{"compound": "Cu2IrMoRe2S8", "space_group": "I-42m", "method": "r²SCAN", "density [g/cm³]": 7.38, "energy above competing phases [meV/atom]": 25, "cohesive energy [eV/atom]": 4.83}
{"compound": "KNa2Sc2TiSe6", "space_group": "P31m", "method": "r²SCAN", "calculated band gap [eV]": 0.54}
{"compound": "NaRu2O4F2", "space_group": "P42/mnm", "method": "r²SCAN", "volume [Å³ per atom]": 11.4}
{"compound": "Mg2P2O6·10H2O", "space_group": "P-1", "method": "HSE", "calculated band gap [eV]": 5.89}
{"compound": "Ti2CuSn", "space_group": "I4/mcm", "method": "r²SCAN", "volume [Å³ per atom]": 17.1}
{"compound": "CuTiTaO5", "space_group": "P21", "method": "r²SCAN", "shear modulus [GPa]": 34.3, "Young's modulus [GPa]": 87.9}
{"compound": "BaNi2Al", "space_group": "Pnma", "method": "r²SCAN", "energy of formation [eV per atom]": -0.12}
{"compound": "TbHfTaN4", "space_group": "Pbca", "method": "r²SCAN", "volume [Å³ per atom]": 12.3}
{"compound": "ZrTa2C2", "space_group": "Cm", "method": "r²SCAN", "net moment [μB per atom]": 0.00}
{"compound": "KCaFeRu3P4", "space_group": "Pmm2", "method": "r²SCAN", "net moment [μB per atom]": 0.00}
{"compound": "Sr4Ni3C5", "space_group": "C2/m", "system": "ISPIN = 1", "method": "r²SCAN", "volume [Å³ per atom]": 18.8}
{"compound": "sphalerite ZnTe", "method": "AMSET (on r²SCAN's bands)", "mobility of electrons in the cell [cm²/(V s)]": 710.7, "mobility of holes in the cell [cm²/(V s)]": 103.3}
{"compound": "WCuSi2", "space_group": "P4/nmm", "method": "r²SCAN", "net moment [μB per atom]": 0.00}
{"compound": "Sc2Mn3Ni(0001) surface", "space_group": "R-3m", "method": "r²SCAN", "work function [eV]": 3.20}
{"compound": "CrB2", "space_group": "Cmmm", "lab value": "CrB2 (P6/mmm): shear modulus = 175 GPa (single crystal, 300 K, rectangular parallelepiped resonance), Young's modulus = 540 GPa", "method": "r²SCAN", "shear modulus [GPa]": 202, "Young's modulus [GPa]": 481}
{"compound": "epsilon-Cu3Sn", "space_group": "Pmmn", "lab value": "formation enthalpy = -0.085 eV/atom (orthorhombic Cu3Ti type)", "method": "r²SCAN", "energy of formation [eV per atom]": 0.03}
{"compound": "SrAlO2F", "space_group": "P1", "method": "r²SCAN", "density [g/cm³]": 3.80, "energy above competing phases [meV/atom]": 63, "cohesive energy [eV/atom]": 5.94}
{"compound": "Ag2TeO2", "space_group": "Pc", "method": "r²SCAN+rVV10", "net moment [μB per atom]": 0.00}
{"compound": "InGaTe3", "space_group": "Cm", "method": "r²SCAN+rVV10", "energy of formation [eV per atom]": -0.39}
{"compound": "Cu2FeSc3O7", "space_group": "R3m", "method": "r²SCAN+U", "calculated band gap [eV]": 1.37}
{"compound": "ZrTiO3", "space_group": "Ibca", "method": "r²SCAN+U", "volume [Å³ per atom]": 12.5}
{"compound": "Ti4MnGa3(101) surface", "space_group": "P4/mmm", "method": "r²SCAN", "work function [eV]": 4.09}
{"compound": "Sr2LaSi", "space_group": "I4/mmm", "method": "r²SCAN", "volume [Å³ per atom]": 38.8}
{"compound": "Ag2RhF6", "space_group": "P42/mnm", "method": "r²SCAN", "density [g/cm³]": 5.37, "energy above competing phases [meV/atom]": -12, "cohesive energy [eV/atom]": 3.37}
{"compound": "pyrite-type PtP2", "space_group": "Pa-3", "method": "HSE", "calculated least direct gap [eV]": 2.15, "calculated band gap with spin-orbit coupling [eV]": 1.73}
{"compound": "InRhVO6", "space_group": "P-1", "method": "r²SCAN", "density [g/cm³]": 5.61, "energy above competing phases [meV/atom]": 210, "cohesive energy [eV/atom]": 4.91}
{"compound": "GaRuO4", "space_group": "P-421m", "method": "r²SCAN", "largest atomic moment [μB]": 1.40, "magnetisation [T]": 0.00, "lead of parallel spins over the best other order [meV per magnetic atom]": -146}
{"compound": "Mn2SiO4", "space_group": "I-42d", "method": "r²SCAN+U", "largest altermagnetic splitting [eV]": 0.29, "mean altermagnetic splitting [eV]": 0.026, "lead of the best altermagnetic order over the best other [meV per magnetic atom]": 10.0}
{"compound": "BN", "space_group": "Pbam", "lab value": "BN (hexagonal, P63/mmc): band gap = 5.9 eV", "method": "HSE06+D3", "calculated band gap [eV]": 6.55}
{"compound": "3C-SiC", "space_group": "F-43m", "lab value": "band gap = 2.4 eV (3C, 300 K)", "method": "HSE", "calculated band gap [eV]": 2.23}
{"compound": "Sr3NiO4", "space_group": "R-3c", "method": "r²SCAN+U", "remark": "the magnetic order is undecided", "net moment [μB per atom]": 0.00}
{"compound": "YCuZn4", "space_group": "P-6m2", "method": "r²SCAN", "bulk modulus [GPa]": 99}